{"compound": "Ge(001)-(2×1) with all other surface sites capped by H", "system": "reaction GeH3SiH3(g) → GeH2SiH3* + H* (dissociative adsorption) at the two atoms of one dimer (bare Ge and bare Ge), cell cross-section 2.56 nm² parallel to the surface", "method": "rev-vdW-DF2//r²SCAN+rVV10", "remark": "r2SCAN+rVV10 missed its lab check on barriers", "Ea (relative to the adsorbed state) [eV]": 0.60, "transition state energy with respect to the isolated reactants [eV]": 0.11, "reverse reaction barrier [eV]": 1.72, "overall energy barrier (largest rise from any state to a later one) [eV]": 0.60}
{"compound": "beta-gallium oxide", "system": "calcium incorporated on the gallium sublattice complexed with the lithium interstitial, charge +1, spin 1/2, on the Ga site with 6 O at a mean 2.00 Å, about C1 symmetry, nucleus: O with 3 Ga at 1.86 to 1.95 Å, 2.77 Å from the atom with the most spin", "method": "HSE06 hybrid DFT", "principal component of A(¹⁷O) with the smallest absolute value [MHz]": -0.22, "intermediate-magnitude principal value of the ¹⁷O hyperfine tensor [MHz]": -0.51, "oxygen-17 hyperfine interaction tensor eigenvalue farthest from zero [MHz]": -21.4, "core-polarisation term of the isotropic ¹⁷O HFCC [MHz]": 5.57}
{"compound": "a-InGaZnO (In:Ga:Zn = 1:3:2)", "system": "O atom (neighbours Zn at 1.93 Å (which has 4 O), Zn at 1.96 Å (4 O), Ga at 2.00 Å (5 O), Ga at 2.08 Å (5 O); 2.51 Å from the defect) at interstitial H (charge -1; as H on metal; nearest metals Ga at 1.6 Å, Zn at 2.3 Å, Zn at 2.4 Å, Ga at 2.7 Å and Zn at 3.1 Å)", "method": "r2SCAN meta-GGA", "remark": "not checked against measurements; a learned potential made the glass; usually not the lowest form at this charge; without the cell's charged background, about 0.2 eV higher per unit of positive charge; with the core hole its sign may differ", "ΔEB(O 1s, initial state) with respect to the pristine-film O average [eV]": -0.23, "initial-state contribution to the O 1s binding energy shift, referenced to the same atom with no defect present [eV]": -0.53}
{"compound": "isolated slab with 8 metal-atom layers built from bulk ferroelectric Pca21 HfO2 in the (011) orientation", "system": "Ps along c, 2 × (OH⁻ on the + face, H⁺ on the − face) adsorbed per cell of area 37 Å²", "method": "r²SCAN+rVV10", "remark": "not checked against measurements; includes the effect of the field from its faces' net charge; the bare film is only metastable; it may have no barrier to the lower form; only metastable", "E_ads per charge pair put on the faces of the bare film by taking up H2O (negative if favourable) [eV]": -2.007}
{"compound": "OH⁻-induced splitting of Ge(SiH3)(OH)2-SiH3 (SiGe model cluster) at its Ge–Si bond under aqueous conditions", "system": "associative attack at 1 molar etchant, with 2 more water molecules included explicitly", "method": "B3LYP-D4/C-PCM", "remark": "this method missed its lab check; ωB97M-V's barriers for Ge and SiGe are far above those from measured etch rates", "increase in Gibbs energy at 25 °C across the pair of points setting the barrier in ωB97M-V [kJ mol⁻¹]": 71.4}
{"compound": "ordered In0.25Al0.75As", "space_group": "P-43m", "system": "tantalum incorporated on the aluminum sublattice, alloy with an ordered atomic arrangement", "method": "r²SCAN with HSE06 band edges", "remark": "spin-orbit coupling matters here, and is left out; less sure for a partly filled d or f shell", "E(2+/+) - E_VBM [eV]": 0.49, "E_CBM - E(2+/+) [eV]": 1.66, "E(+/0) - E_VBM [eV]": 1.06, "E_CBM - E(+/0) [eV]": 1.09}
{"compound": "bromellite (beryllium oxide)", "system": "boron incorporated on the beryllium sublattice complexed with boron incorporated on the beryllium sublattice, charge state 0, C1 symmetry", "method": "r2SCAN meta-GGA", "smallest bond length r(B–O) at the defect centre [angstrom]": 1.402, "avg. B–O separation (2 O neighbours, B of the defect more distant from its closest O) [angstrom]": 1.506, "total magnetic moment (spin contribution) [Bohr magnetons]": 0}
{"compound": "SiO2 on the polar faces of 4H-SiC (model 3)", "system": "C atom (bonded to 1 H at 1.10 Å and 3 Si at 1.92 to 1.97 Å; bonded to the added H; 3.8 Å into the 4H-SiC from the interface at the Si face (0001) of 4H-SiC) at interstitial H (charge +1; 4.5 Å into the 4H-SiC from the interface at the Si face (0001) of 4H-SiC) in a stack", "method": "r²SCAN ΔSCF on HSE06 geometries", "remark": "atoms' shifts narrowly missed their lab check; one small model of the interface", "C 1s core-level shift relative to the same atom in the defect-free structure [eV]": 1.72}
{"compound": "Sn adatom on free-standing monolayer InSe", "method": "rev-vdW-DF2", "remark": "such values missed their lab check", "E(2+/+) - E_VBM [eV]": 0.27, "E_CBM - E(2+/+) [eV]": 1.19, "ε(+2/+1) − E_vac [eV]": -5.89, "E(+/0) - E_VBM [eV]": 0.88, "E_CBM - E(+/0) [eV]": 0.59, "ε(+1/0) − E_vac [eV]": -5.28}
{"compound": "the aqueous cleavage of the Si-O bond of SiF3-OH by H3PO4", "system": "3 further explicit waters, etchant at 1 mol/L, associative path", "method": "ωB97M-V/SMD//B3LYP-D4", "remark": "this method missed its lab check; the change with temperature is unreliable; rough, as its top isn't a saddle", "Gibbs free energy of activation ΔG‡ at 80 °C for the greatest climb from the reactants or any previously reached minimum [kJ mol⁻¹]": 52.8, "log10 of the Eyring rate constant per bond (s⁻¹) at 80 °C and 1 M etchant": 5.1, "Gibbs free energy of activation ΔG‡ at 160 °C for the greatest climb from the reactants or any previously reached minimum [kJ mol⁻¹]": 68.5, "log10 of the Eyring rate constant per bond (s⁻¹) at 160 °C and 1 M etchant": 4.7}
{"compound": "AlN(10-10) with Al-OH and N-H surface groups, one on each top Al and N atom", "system": "reaction O-H* + InMe3 → O-InMe2* + CH4 (first ligand exchange), cell cross-section 0.93 nm² parallel to the surface", "method": "transition-state theory on ωB97M-V//r²SCAN+rVV10", "remark": "r2SCAN+rVV10 missed its lab check on barriers", "log10[k(300 °C)/s⁻¹], starting from the adsorbed state": 7.3, "log10[k(400 °C)/s⁻¹], starting from the adsorbed state": 8.1}
{"compound": "elementary step RhCl(PF3)2* → Rh(PF3)2* + Cl* on CO-covered Rh(111) with 7.6 preadsorbed CO per nm²", "system": "1.57 nm² of surface per periodic cell", "method": "rev-vdW-DF2", "dTS(Rh-Cl), breaking bond [angstrom]": 3.21, "TS imaginary mode frequency with a frozen slab (absolute value) [cm-1]": 39, "net adsorbate charge at the transition state from Bader analysis [e]": -0.13, "zero-point vibrational energy correction to the forward reaction barrier [eV]": -0.01}
{"compound": "Si(111) with every atop Si site capped by one H atom", "system": "ordered monolayer of the alkene C8H7F9 (Si-H* + R-CH=CH2 → Si-CH2CH2R*, R = 1H,1H,2H,2H-perfluorohexyl), grafting density 3.13 molecules/nm², 2 per simulation cell", "method": "BEEF-vdW on rev-vdW-DF2 geometries", "remark": "not checked against measurements", "reaction energy per molecule relative to the uncoated surface and gas-phase molecules (negative = favorable) [eV]": -1.67}
{"compound": "zinc-blende AlP", "space_group": "F-43m", "system": "Ca on Al's site", "method": "HSE06 hybrid DFT", "remark": "not checked against measurements", "photoluminescence linewidth at 300 K for recombination of a conduction-band electron with the defect in charge state 0 [eV]": 0.34}
{"compound": "the reactant complex of the gas-phase protolysis Co(Me-amd)2 + N2H4 → Co(Me-amd)(NH2NH) + HMe-amd", "system": "quartet; HMe-amd: N,N'-dimethylacetamidine, Me-amd: N,N'-dimethylacetamidinate", "method": "PW6B95-D3(BJ)//ωB97X-D3(BJ)", "remark": "not checked against measurements", "ΔH(298 K) relative to separated reactants [kJ mol⁻¹]": -49.4}
{"compound": "orthorhombic-phase (100) Hf0.5Zr0.5O2 on top of a-SiO2", "system": "Si atom (bonded to 2 O at 1.65 to 1.74 Å, 1 Hf at 2.60 Å and 1 Zr at 2.76 Å; 1.0 Å from the defect's centre; 0.1 Å into the amorphous SiO2 from the interface) at an O vacancy (charge -2; 0.4 Å into the orthorhombic Hf0.5Zr0.5O2 from the interface) in a stack", "method": "HSE06 hybrid DFT", "remark": "one small model of the interface; the alloy is an ordered stand-in", "ground-state intrinsic atomic orbital charge q_IAO of Si [e]": 0.50}
{"compound": "ZnTe", "space_group": "F-43m", "system": "cleavage on the (110) plane, cut between atomic planes 2.16 Å apart, with Zn and Te outermost on both sides", "method": "r²SCAN+rVV10 on r²SCAN geometries", "remark": "not checked against measurements", "relaxed cleavage energy (sum over both faces, 1×1 cell) [J m-2]": 0.876, "rigid W_sep (both faces together, unrelaxed) [J m-2]": 1.512, "critical stress σc for rigid cleavage, estimated at the r²SCAN peak-stress opening [GPa]": 9.45}
{"compound": "SiCl4 adsorbed on Si-terminated tetragonal MoSi2(112) precovered with 4.0 PF3 per nm²", "system": "1.24 nm² cell", "method": "r²SCAN+rVV10//rev-vdW-DF2", "remark": "the same calculation in rev-vdW-DF2 missed its lab check on clean surfaces; the surface itself rearranges; the layer rearranges into a lower form than its reference; an adsorbed state may be short-lived; the layer has a lower arrangement that the search missed; the search may have missed a lower arrangement of the layer", "adsorption energy, with more negative values meaning stronger binding [eV]": -0.36, "change in E_ads with respect to the pristine surface (positive = less strongly bound) [eV]": 0.06}
{"compound": "iridium monosilicide(010) surface", "space_group": "Pnma", "system": "MnP-type structure, axes b < a < c, 16.3 Å slab, relaxed in the 1×1 cell, cut between atomic planes 1.63 Å apart, with Ir and Si outermost on both sides", "measured": "IrSi (Pnma): work function = 5.08 eV (photoemission in UHV)", "method": "r2SCAN meta-GGA", "remark": "r2SCAN probably overstates the clean faces' magnetism", "WF [eV]": 5.0}
{"compound": "α-alumina", "space_group": "R-3c", "system": "magnesium incorporated on the aluminum sublattice complexed with the hydrogen interstitial, total spin moment of 2 μB in the +2 charge state and 1 μB in the +1 charge state", "method": "r2SCAN meta-GGA", "remark": "it has rearranged away from the named sites; one charge is never the lowest (negative U); one charge would lose its carrier to a band; such values missed their lab check", "effective mode energy in charge state +2, one-dimensional +2/+1 configuration coordinate [meV]": 49, "reorganization energy in charge state +1, from the optimized geometry of charge state +2 [eV]": 0.82, "dimensionless Huang–Rhys coupling constant S for the defect relaxing in charge state +1 from its charge +2 geometry": 12, "effective mode energy in charge state +1, one-dimensional +2/+1 configuration coordinate [meV]": 52, "photoluminescence linewidth at 0 K for recombination of a conduction-band electron with the defect in charge state +2 [eV]": 0.61}
{"compound": "alpha-quartz germanium dioxide", "space_group": "P3121", "system": "cerium incorporated on the germanium sublattice", "method": "r2SCAN meta-GGA", "minimum Ce–O interatomic distance in charge state +2 [angstrom]": 1.99, "displacement of Ce from the lattice site in charge state +2 [angstrom]": 1.42, "minimum Ce–O interatomic distance in charge state +1 [angstrom]": 2.01, "displacement of Ce from the lattice site in charge state +1 [angstrom]": 1.07, "minimum Ce–O interatomic distance in charge state 0 [angstrom]": 2.10, "displacement of Ce from the lattice site in charge state 0 [angstrom]": 0.32}
{"compound": "SiF3N(CH3)2 adsorbed on the Si-terminated Mo5Si3(110) surface", "method": "rev-vdW-DF2", "remark": "this method missed its lab check", "adsorption energy, with more negative values meaning stronger binding [eV]": -0.46, "ΔE_form against gas-phase CH4, NH3, SiH4, HF and H2 [eV]": -3.04}
{"compound": "beta-Si3N4", "space_group": "P63/m", "system": "Rh on Si's site, charge 0, spin 1/2, about Cs symmetry, nucleus: Si with 4 N at 1.69 to 1.74 Å, 3.13 Å from the atom with the most spin, mean of 2 alike", "method": "r²SCAN on HSE06 geometries", "net spin within the atom's Voronoi cell [electrons]": 0.010}
{"compound": "a-InGaZnO (In:Ga:Zn = 3:2:1)", "system": "13 O atoms (those within 4 Å of the defect) at an O vacancy holding one H (charge -1; as H on metal; the missing O was bonded to 2 In, 1 Ga and 1 Zn; nearest metals Zn at 1.8 Å, Ga at 2.0 Å, In at 2.2 Å, In at 2.6 Å and In at 3.3 Å)", "method": "r2SCAN meta-GGA", "remark": "not checked against measurements; a learned potential made the glass; it may ionize in a larger cell; metals trap two of the electrons, and in HSE06 such forms are almost never as stable as charge +1; includes a lasting rearrangement of the glass; without the cell's charged background, about 0.2 eV higher per unit of positive charge", "average initial-state O 1s BE shift vs. the same atoms in the defect-free cell [eV]": 0.04}